formula, space group, system, measured, functional, remark, result
Hf2ZrS3Se3, P3m1, -, -, HSEsol, -, calculated widest gap near the Fermi level 0.706 eV; calculated gap between filled and empty levels 0.706 eV
Sc2AlN3, P-3m1, "(10-10) surface, 13.4 Å film", -, PBE, -, surface energy 2.93 J/m2
M'-YTaO4, P2/c, -, "formation enthalpy = -2067 kJ/mol, or -3.571 eV/atom (M' monoclinic, powder, 298 K, oxide melt solution calorimetry with literature oxide enthalpies)", LDA, -, formation energy -3.75 eV/atom
Ru2Pt intermetallic, Immm, -, -, MACE-MPA-0 (machine-learned potential), -, formation energy 0.03 eV/atom
In5As4Sb, I-4m2, -, -, PBEsol, -, lowest optical phonon at the zone centre (negative if imaginary) 33.22 cm⁻¹
ordered W0.75Mo0.25S2, Pmm2, "neutral W vacancy defect (Vac_{W}) (site 2 of 3), 24-atom supercell, elemental reference states", -, MACE-MPA-0+D3(BJ) (machine-learned potential), -, formation energy 4.78 eV
PtAu4 intermetallic, R-3m, "Pb substitutional on Pt (Pb_{Pt}), 1 of 7 replaced", -, PBEsol, doubtful, substitution energy 0.26 eV
TaWS3Se, P3m1, "P substitutional on Se (P_{Se}) (next to 3 W), 1 of 6 replaced", -, LDA, doubtful: it includes the strain energy of another functional's geometry, substitution energy 1.25 eV
ordered GaSe0.5S0.5, P-3m1, "two-dimensional crystal, 2-layer stack", -, PBE+D3(BJ), -, ionization energy 5.61 eV
ordered Ga0.125Al0.875P, R3m, "neutral P vacancy defect (Vac_{P}) (site 8 of 8), 48-atom supercell", -, RPBE+D3, doubtful, calculated widest gap near the Fermi level 0.799 eV
HgZnSe2, P3m1, "(11-20) surface, 4.2 Å film", -, LDA, -, ionization energy 6.08 eV
molybdenum ditelluride, Pa-3, -, MoTe2 (P63/mmc): volume = 24.96 Å³/atom (diffraction), PBE, -, volume 25.8 Å³/atom
B2 cobalt aluminide, -, "(110)-oriented surface, 10.0 Å slab", -, MEAM (force field), -, surface energy 1.77 J/m2
FeCoP2S6, C2, "two-dimensional crystal, 2-layer stack", -, HSE06, -, net magnetic moment 0.50 μB/atom
CsCl-type LiHg, Pm-3m, "Ag substituting for Hg, 1 in 16", -, LDA, doubtful: it includes the strain energy of another functional's geometry, substitution energy 0.45 eV
rhenium silver chloride ReAg2Cl6, R-3, "two-dimensional crystal, 1 layer thick", -, rev-vdW-DF2, -, cleavage energy 0.26 J/m2